crystal  symmetry  case  method  remark  calculated electronic band gap [eV]  observed
TaNb2W2V  Cmmm  -  DFT-r2SCAN  -  0.00  -
MoS2  R-3m  on the lattice of HfS2  r2SCAN+rVV10  -  0.00  -
ordered AgIn0.5Ga0.5Te2  I-4  at 2 GPa  DFT-HSE06  -  1.22  AgIn0.5Ga0.5Te2 (alloy, I-42d): band gap = 1.14 eV (film, optical absorption)
GaGeSb2  R-3m  -  DFT-HSE06  -  0.00  -
Ag10InSn  C2/m  -  DFT (LDA)  -  0.00  -
SnPtS4  P2/m  -  DFT (LDA)  -  0.00  -
YRuAl  P-6m2  -  WC  -  0.00  -
LaNiO3  Imma  +0.75% shear strain between [010] and [001]  r2SCAN-L  -  0.00  unstrained LaNiO3 (phase not stated): band gap = 0 eV (metallic, no gap)
CdZn3S4  R3m  at 6 GPa  DFT-HSE06  -  2.90  Cd0.25Zn0.75S (alloy, P63mc): band gap = 3.2 eV (film, optical absorption)
Ca2CoNiIn4  Amm2  on the lattice of Ca2NiAuIn4  DFT-PBEsol  -  0.00  -
Ca6Se3Te2S  C2/m  -  MS1  -  2.45  -
BaSi2  I41/amd  -  DFT (LDA)  -  0.00  BaSi2 (orthorhombic): band gap = 1.3 eV (polycrystal, resistivity vs temperature)
CaC2  P42/mnm  -  rev-vdW-DF2  -  1.80  -
W4AlB  I422  -  LAK  -  0.00  -
MnFeAgAl3  I4/mmm  -  SCAN+rVV10  doubtful: the cell isn't fully relaxed  0.00  -
HfTiVN3  P3m1  -0.8% biaxial strain in the (0001) plane  r2SCAN+SOC  -  0.00  -
FeCoNi3  Cm  -  PBEsol+DMFT  -  0.00  -
BS  P-3m1  -  CAM-B3LYP  -  6.33  BS (rhombohedral layered r-BS, R-3m): band gap = 3.1 eV (powder, 300 K, UV-visible absorption spectroscopy)
W2NiPt  Pmmm  on the lattice of W2RuPt  r2SCAN+rVV10  -  0.00  -
ordered Ge0.5Si0.5C  P-6m2  +1% uniaxial strain along [11-20], other dimensions held  rev-vdW-DF2  -  1.42  -
AcAgOTe  P4/nmm  -  DFT-HSE06  -  2.15  -
Ga4BAs5  I-4m2  on the lattice of Ga4BP5  HSEsol  -  0.94  -
wurtzite ZnTe  -  +2.4% biaxial strain in the (0001) plane  r2SCAN0  -  2.98  ZnTe (P63mc): band gap = 2.3 eV (nanostructure, micro-photoluminescence of single nanowires at room temperature)
HfTaCd  P4/nmm  on the lattice of HfTaAg  DFT-r2SCAN  -  0.00  -
SrCaZn2Te2O10  C2  -  M06-SX  -  4.28  -
HgPtCl6  C2/m  -3% uniaxial strain along [001]  RS-DDH  -  3.09  -
AlSiP  P3m1  -  DFT-HSE06  -  1.69  -
Na2S  Pnma  -  DSH  -  4.35  -
Ba2IrO4  I4/mmm  +1% biaxial strain in the (110) plane  DFT-HSE06  -  0.00  Ba2IrO4 (I4/mmm): band gap = 0.11 eV (film, 295 K, optical absorption edge)
YScIn2N4  P2/m  -  WC  -  1.64  -
ordered Sn0.2Ge0.1Si0.7  Imm2  -  rev-vdW-DF2  doubtful: the gap is so narrow that the bands may be crossed or inverted  0.13  -
Mg6SiO8  Fm-3m  -  DD-RSH-CAM+SOC  -  9.14  -